DFT results

| Crystal | Space group | Functional | Remark | Formation energy [eV per atom] | measured |
|---|---|---|---|---|---|
| scheelite-type sodium rhenate(VII) | - | GGA-PBEsol | - | -1.93 | formation enthalpy = -1057 kJ/mol (evaluated thermochemical data) |
| GST-124 | No. 160 | r²SCAN | doubtful: it includes the strain energy of another functional's geometry | -0.09 | GeSb2Te4 (phase not stated): formation enthalpy = -0.136 eV/atom |
| CdSnO$_2$ (cadmium tin oxide) | No. 129 | MACE-MPA-0 (machine-learned potential) | doubtful: it includes the strain energy of another functional's geometry | -1.13 | - |
| Ca$_2$CdSnCl$_8$ (calcium cadmium tin chloride) | No. 99 | PET-MAD-S 1.6+D3(BJ) (machine-learned potential) | - | -1.84 | - |
| RbCoP$_3$O$_9$ | No. 188 | PBE+U | - | -2.51 | - |
| Sc2Sb2SeTe5 | Pm | MACE-MPA-0 (machine-learned potential) | doubtful: it includes the strain energy of another functional's geometry | -0.73 | - |
| NbSeTe | No. 164 | r²SCAN | doubtful: it includes the strain energy of another functional's geometry | -0.73 | - |
| AgIn intermetallic | No. 187 | PET-OMat-S (machine-learned potential) | - | 0.00 | - |
| AgScSe$_2$ (silver scandium selenide) | No. 141 | WC | doubtful: it includes the strain energy of another functional's geometry | -1.06 | - |
| Ag$_2$CuSn intermetallic | No. 11 | GGA-PBE | doubtful: it includes the strain energy of another functional's geometry | 0.04 | - |
| Al$_4$NPAs$_2$ | No. 111 | WC | doubtful: it includes the strain energy of another functional's geometry | -0.53 | - |
| Ga2NP | P-6m2 | rev-vdW-DF2 | - | 0.35 | - |
| Ga4PAs2Sb | Pmm2 | PET-OMAD-S (machine-learned potential) | - | -0.27 | - |
| TaAlCo$_6$ intermetallic | No. 187 | GGA-PBEsol | - | -0.18 | - |
| Zr$_3$SnO$_8$ (zirconium tin oxide) | No. 221 | GGA-PBEsol | - | -2.95 | - |
| GeBiSbTe4 | R3m, #160 | DFT-LDA | doubtful: it includes the strain energy of another functional's geometry | -0.01 | - |
| lithium chloride | No. 221 | PET-OMAD-S (machine-learned potential) | doubtful: it includes the strain energy of another functional's geometry | -1.60 | LiCl (cubic, Fm-3m): formation enthalpy = -408.8 kJ/mol (298 K) |
| Hf$_2$TiN$_3$ (hafnium titanium nitride) | No. 10 | GGA-PBEsol | - | -2.17 | - |
| GeO2 | Fm-3m | PBE+D3(BJ) | doubtful: it includes the strain energy of another functional's geometry | -1.00 | GeO2 (hexagonal, P3121): formation enthalpy = -132.6 kcal/mol |
| Nb$_2$CN | No. 139 | DFT-LDA | doubtful: it includes the strain energy of another functional's geometry | -1.02 | - |
| PtZnAl$_2$ intermetallic | No. 164 | PET-OMAD-S (machine-learned potential) | - | -0.43 | - |
| Mg3AsBi | Cmme | GGA-PBE | - | -0.28 | - |
| IrCuAl4 | I422 | PET-OMat-S (machine-learned potential) | - | -0.41 | - |
| Sb$_2$SC | No. 194 | LAK | doubtful: it includes the strain energy of another functional's geometry | 0.95 | - |
| Na$_5$AgTe$_3$ (sodium silver telluride) | No. 189 | GGA-PBEsol | - | -0.63 | - |
| Ti$_3$NbCo$_8$ intermetallic | No. 160 | r²SCAN | doubtful: it includes the strain energy of another functional's geometry | -0.11 | - |
| CaPd$_2$ZrSn$_2$ intermetallic | No. 160 | RPBE | doubtful: it includes the strain energy of another functional's geometry | -0.64 | - |
| HfGe$_5$N$_8$ | No. 166 | PET-OMat-S+D3(BJ) (machine-learned potential) | - | -0.32 | - |
| TaWN$_2$ (tantalum tungsten nitride) | No. 187 | DFT-LDA | - | -1.02 | - |
| YIn$_5$N$_6$ (yttrium indium nitride) | No. 10 | PET-OMAD-S (machine-learned potential) | - | -0.19 | - |
| Nb$_5$C$_6$ (niobium carbide) | No. 193 | GGA-PBEsol | - | -0.14 | - |
| MnFeAs (manganese iron arsenide) | No. 189 | DFT-LDA | - | -0.22 | - |